{"formula": "La2RuAlO6", "sg": "R-3, no. 148", "case": "(11-20) surface plane, d_slab = 8.3 Å", "xc": "HSE", "maximum local spin moment [μ_B]": 0.697}
{"formula": "CuMnBiSe3", "sg": "P2_1/m, no. 11", "xc": "r²SCAN+rVV10", "remark": "not the ground state", "maximum local spin moment [μ_B]": 4.468}
{"formula": "spinel GeCu2O4", "sg": "I41/amd", "measured": "ordered moment 0.89 μB (for Cu, roughly, at 2 K, by neutron diffraction, on a powder)", "xc": "r²SCAN+rVV10", "remark": "not the ground state", "maximum local spin moment [μ_B]": 0.698}
{"formula": "α-silver gallium oxide", "sg": "R-3m, no. 166", "case": "Bi substitutional on Ag, 1/13 substitution", "xc": "HSE", "remark": "doubtful: two programs disagree under PBEsol", "maximum local spin moment [μ_B]": 0.262}